Cs2H2Te in C2/c, +2% isotropic strain within the (010) plane by GGA-PBEsol => energy relative to the unstrained cell 0.964 meV/atom, mean in-plane stress, positive in tension 0.245 GPa
B6As5Sb in Pm by HSE (remark: doubtful) => electron effective mass 0.28 m_e
Ta4Ru2NiAl9 in P4mm by r2SCAN+SOC => volume 15.1 Å³/atom
PbBa2S3 in P-3m1, P3m1-type order, 17% pairs of dissimilar atoms by AK13 => computed band gap 2.48 eV
PbGe2F6 in C2/m by HSE06+BSE => binding energy of the lowest direct exciton 0.857 eV, energy of the lowest bright exciton 3.738 eV, refractive index at 589 nm with excitons 2.052
B20 CrSi, -1.5% uniaxial strain parallel to [110] by r²SCAN => volume 11.7 Å³/atom [measured: unstrained CrSi (P213): volume = 12.33 Å³/atom (diffraction)]
MoZr8 in I4/mmm by GGA-PBEsol => lowest optical phonon at the zone centre (negative if imaginary) -39.64 cm⁻¹
Zn2PtSi in P6_3/mmc by PET-OMat-S (machine-learned potential) => elastic constant C44 25.98 GPa, Poisson's ratio (Hill average) 0.370, longitudinal speed of sound in a polycrystal 4.315 km/s, transverse speed of sound in a polycrystal 1.958 km/s, elastic Debye temperature 263.6 K
PbBa2Br3I3 in P-6 by HSE => energy relative to the P-62m order -3.864 meV/atom
CaBa2F6 in I4/mmm by AM05 => computed band gap 6.34 eV
hexagonal WSi2 in P6_222, +1.6% uniaxial strain parallel to [1-100] by vdW-DF2 => computed band gap 0.00 eV [measured: WSi2 (hexagonal, P6222): band gap = 0.4 eV (film, from temperature dependence of resistivity, resistivity versus temperature)]
Sb3Ga3N5As in P3m1 by r²SCAN => volume 18.1 Å³/atom
PdCo3Mn4 in P4/mmm by r²SCAN => elastic constant C13 129.8 GPa, elastic constant C33 266.9 GPa, elastic constant C44 112.1 GPa, largest spin moment on one atom 3.681 μB, orbital moment of the most magnetic element 0.007 μB, Poisson's ratio (Hill average) 0.274
SrSi4O9 in P-6c2 by TM => formation energy -2.95 eV/atom
Mg6YLu in P4/mmm by PET-OMAD-S (machine-learned potential) (remark: without LO-TO splitting) => highest zone-center phonon 219 cm-1
Ir2USi2 in P4/nmm by GGA-PBEsol (remark: not the ground state) => density 13.96 g/cm³, mean distance to the nearest neighbour 2.512 Å, lattice constant a 4.059 Å, lattice constant c 9.803 Å, mean distance from the Ir site to its first shell of neighbours 2.394 Å [measured: a = 4.083, c = 9.825 Å (single crystal, 295 K, single-crystal XRD)]
ZrIrNiSn in R3m, +1.2% uniaxial strain along [11-20] by GGA-PBEsol => density of states within about 0.2 eV of the Fermi level 0.773 states/eV per atom, mean Fermi velocity 3.026 10⁵ m/s, energy relative to the unstrained cell 0.318 meV/atom, uniaxial stress, positive in tension 0.909 GPa
Al2CdZr in P4/mmm by r²SCAN => density of states within about 0.2 eV of the Fermi level 0.245 states/eV per atom, mean Fermi velocity 8.322 10⁵ m/s, shear modulus (Hill average) 70.40 GPa, Young's modulus (Hill average) 172.2 GPa, elastic constant C11 192.9 GPa, elastic constant C12 67.04 GPa
Au4V in C2/m by LDA => magnetic moment 0.00 μB/atom [measured: Au4V (I4/m): saturation moment per atom = 0.2 μB (0 K, approximate value, ordered alloy)]
CS2 in Cmce, at a pressure of 2 GPa by PET-OMAD-S+D3(BJ) (machine-learned potential) (remark: doubtful: it relaxed to a cell whose proportions differ from the given one's by over 8%) => lowest optical phonon at the zone centre (negative if imaginary) 57.99 cm⁻¹
Al3Pt2 in P-3m1, -2.4% uniaxial strain parallel to [0001] by PET-OMat-S (machine-learned potential) => lowest optical phonon at the zone centre (negative if imaginary) 107.3 cm⁻¹
Cr2Sr2O5 in Pmmm, AFM, alternating (001) planes by PBEsol+U+SOC (remark: doubtful) => magnetic moment 0.10 μB/atom
Ge3SiC in Cm by SevenNet-l3i5 (machine-learned potential) => shear modulus (Hill average) 31.50 GPa, Young's modulus (Hill average) 84.92 GPa, Poisson's ratio (Hill average) 0.348, Vickers hardness (empirical estimate) 4.757 GPa, longitudinal speed of sound in a polycrystal 5.303 km/s, transverse speed of sound in a polycrystal 2.562 km/s
Al6Cu2AgPt in P3m1 by HSE => computed band gap 0.00 eV
Zn2FeMn in I4/mmm, at a pressure of 3 GPa by r²SCAN => longitudinal speed of sound in a polycrystal 5.329 km/s, transverse speed of sound in a polycrystal 2.951 km/s, elastic Debye temperature 418.7 K
TaTiVGe3 in Imm2, at a pressure of 10 GPa by r²SCAN => longest distance from Ge to its first shell of neighbours 2.578 Å, change in volume -6.198 %
Ca5MgTe5S in Cm, -0.75% biaxial strain in the (100) plane by HSE => longest distance from Ca to its first shell of neighbours 3.308 Å, strain normal to the (100) plane 0.532 %
PtSe2 in R-3m by r2SCAN+D3(BJ) => shear modulus (Hill average) 22.52 GPa, Young's modulus (Hill average) 57.84 GPa, elastic constant C11 147.5 GPa, elastic constant C12 49.50 GPa, elastic constant C13 16.83 GPa
GaIrLaSi in Cmcm by GGA-PBEsol => density 8.997 g/cm³, mean distance to the nearest neighbour 2.636 Å, lattice constant a 4.284 Å, lattice constant b 17.40 Å, lattice constant c 4.249 Å, mean distance from the Ir site to its 5 nearest neighbours 2.445 Å
AgErTe2 in P-42_1m, at a pressure of 4 GPa by mBEEF => density of states within about 0.2 eV of the Fermi level 1.201 states/eV per atom, spin polarisation near the Fermi level -93.62 %, largest spin moment on one atom 2.640 μB
InAuPd in I4mm, -0.75% uniaxial strain parallel to [001] by r²SCAN => volume 17.7 Å³/atom
C16H6Cl2N4 in P2_1/c by HSE06+D3(BJ) => lowest optical phonon at the zone centre (negative if imaginary) 16.12 cm⁻¹